DFT results

Task: estimate the DFT (PBEsol) result for ordered Si0.5Sn0.5 (space group Cm, monoclinic) ((100) biaxial strain, ε = +2%).
Answer: longest Si–neighbour distance in the first coordination sphere 2.739 angstrom and out-of-plane strain normal to (100) -0.936 %

Task: estimate the PET-OMat-S (machine-learned potential) result for Ga3Al4P2As5 (space group Cm, monoclinic) (-3% (010) biaxial strain, out-of-plane dimension fixed).
Answer: strain-induced change in total energy 22.82 meV/atom and direction-averaged in-plane stress σ_ip (positive for tension) -5.646 GPa

Q: What does DFT (PBE) give for ordered ZnSn0.5Ge0.5O3 (space group R3, rhombohedral)?
A: The calculated band-gap energy is 1.5 eV.

Task: estimate the PBE+D3(BJ) result for ordered Hf0.5Zr0.5SnS4 (space group P3m1, trigonal) (remark: without LO-TO splitting).
Answer: highest phonon wavenumber at q = 0 (without LO–TO splitting) 357 cm^-1

Q: What does PBE+D4 give for gamma-Si3N4 (space group Fd-3m) (remark: doubtful: it includes the strain energy of another functional's geometry)?
A: The relative energy vs. the P31c polymorph is 50.71 meV/atom.

Q: What does EAM (force field) give for Co3Ni2Ag (space group P-3m1)?
A: The shear modulus (VRH average) is 46.91 GPa, the aggregate Young's modulus Y (VRH) is 126.7 GPa, the single-crystal elastic constant C11 is 222.7 GPa, the single-crystal elastic constant C12 is 108.7 GPa, the single-crystal elastic constant C13 is 88.50 GPa and the single-crystal elastic constant C33 is 256.2 GPa.

Q: What does PET-MAD-S 1.6 (machine-learned potential) give for NbWCAs (space group Pmma, orthorhombic)?
A: The incompressibility is 184 GPa.

Task: estimate the PBE+D3(BJ)-ATM+SOC result for body-centered cubic Ta.
Answer: electronic DOS in a window of about ±0.2 eV centered on the Fermi energy 1.361 states/eV per atom, mean Fermi velocity ⟨v_F⟩ 5.835 10⁵ m/s, shear modulus (VRH average) 74.38 GPa, aggregate Young's modulus Y (VRH) 199.1 GPa, single-crystal elastic constant C11 284.7 GPa and single-crystal elastic constant C12 165.9 GPa
Measurements on it find a shear modulus of 69.2 GPa (bcc, polycrystal, 298 K), a Young's modulus of 186 GPa (bulk), a C11 of 267 GPa (bcc, single crystal, 298 K) and a C12 of 161 GPa (single crystal, 300 K).

Task: estimate the DFT (PBE) result for BaTiO3 (space group Amm2, orthorhombic) (-2.4% (001) biaxial strain, out-of-plane dimension fixed).
Answer: strain-induced change in total energy 17.04 meV/atom and direction-averaged in-plane stress σ_ip (positive for tension) -8.975 GPa

Task: estimate the DFT-LDA result for Ge2Al2Te5 (space group P-3m1, trigonal) ((0001) biaxial strain, ε = -1.2%).
Answer: strain-induced change in total energy 2.494 meV/atom and direction-averaged in-plane stress σ_ip (positive for tension) -1.276 GPa

Q: What does vdW-DF give for AgLiTa2O6 (space group Cmmm, orthorhombic)?
A: The hole eff. mass (directional harmonic avg.) is 0.905 m0.

Task: estimate the DFT (PBE) result for VNb2TaO8 (space group P2/m, monoclinic) ((100) biaxial strain, ε = -1%) (remark: doubtful).
Answer: magnetic moment 0.2 μ_B/atom

Q: What does DFT (PBE) give for Ta7Mn6B2C6 (space group P6/m, hexagonal)?
A: The lattice parameter a is 9.497 angstrom and the lattice parameter c is 3.034 angstrom.

Task: estimate the SevenNet-l3i5 (machine-learned potential) result for ordered Ge0.75Si0.25O2 (space group R-3, rhombohedral).
Answer: V/N 9 Å³/atom

Task: estimate the DFT (PBE) result for fluorite-type BaCl2 (+0.75% [001] uniaxial strain).
Answer: strain-induced change in total energy 0.210 meV/atom and σ_uniaxial (tensile > 0) 0.310 GPa

Q: What does DFT (PBE) give for WC-type NbN?
A: The V/N is 11 Å³/atom.
Experiment gives it a volume of 10.44 Å³/atom (diffraction).

Q: What does DFT (PBEsol) give for Cd3S2Se (space group Imm2)?
A: The lattice parameter a is 4.177 angstrom, the unit-cell parameter b is 12.54 angstrom, the lattice parameter c is 5.907 angstrom, the crystal density is 5.156 g cm⁻³ and the average nearest-neighbor distance is 2.539 angstrom.

Task: estimate the AM05 result for Fe3CoB4 (space group Imm2) (+1% uniaxial strain along [100]).
Answer: electronic DOS in a window of about ±0.2 eV centered on the Fermi energy 0.604 states/eV per atom, spin polarization near E_F -59.27 % and highest spin magnetic moment among all atomic sites 1.563 μ_B

Q: What does DFT (r2SCAN) give for wurtzite InN?
A: The incompressibility is 140 GPa.
Measurements on it find a bulk modulus of 139 GPa (wurtzite, X-ray).

Task: estimate the PBE0@PBE result for Al3GaO6 (space group R3).
Answer: calculated direct band gap 7.423 eV
As measured, Al3GaO6 (alloy, R-3c) has a band gap of 7.88 eV (film, XPS energy-loss onset).

Task: estimate the DFT (PBEsol) result for TiSiC2 (space group P3m1, trigonal) (remark: doubtful).
Answer: hole eff. mass (directional harmonic avg.) 1.831 m0

Q: What does DFT-LDA give for Zn2PBr (space group P-6m2, hexagonal)?
A: The lowest zone-center optical phonon frequency (negative if imaginary) is -131.8 cm^-1.

Task: estimate the DFT (PBE) result for Tm5Mn6Co13C6 (space group P6/mmm, hexagonal).
Answer: formation energy from the elements -0.1 eV/atom

Task: estimate the PET-OMat-S (machine-learned potential) result for ZnGeN2 (space group R3m).
Answer: lowest zone-center optical phonon frequency (negative if imaginary) 122.2 cm^-1

Task: estimate the DFT (PBEsol) result for CuCdZnO3 (space group P3m1).
Answer: formation energy from the elements -0.9 eV/atom

Task: estimate the DFT (PBEsol) result for Th2FeS5 (space group C2/c, monoclinic) (nonmagnetic calculation).
Answer: relative energy vs. the run started from ferromagnetic order 132.1 meV per Fe atom

Task: estimate the DFT (r2SCAN) result for Al3InN4 (space group I4/mmm) (-1.2% uniaxial strain along [001]).
Answer: calculated direct band gap 3.969 eV

Task: estimate the optB88-vdW result for ordered AlSe0.5S0.5 (space group R3m, rhombohedral).
Answer: hole eff. mass (directional harmonic avg.) 0.504 m0, shear modulus (VRH average) 17.92 GPa, aggregate Young's modulus Y (VRH) 45.02 GPa, single-crystal elastic constant C11 96.98 GPa and single-crystal elastic constant C12 25.28 GPa

Task: estimate the hybrid DFT (HSE06) result for t-Te (shear strain of +1.5% between the [1-100] and [0001] directions).
Answer: calculated band-gap energy 0.3 eV
When unstrained Te (trigonal, P3121) is measured, the band gap is 0.32 eV (quoted from earlier literature).

Q: What does MEAM (force field) give for rock-salt TiN ((110) biaxial strain, ε = +3%)?
A: The strain-induced change in total energy is 30.77 meV/atom and the direction-averaged in-plane stress σ_ip (positive for tension) is 16.52 GPa.

Q: What does DFT (PBEsol) give for HfGe2Si3N8 (space group Cm, monoclinic) (uniaxially strained by +2.4% along [001], zero transverse strain)?
A: The CBM effective mass is 0.33 m0.

Task: estimate the optB88-vdW result for PtNiGeSi (space group Pm, monoclinic).
Answer: formation energy from the elements -0.4 eV/atom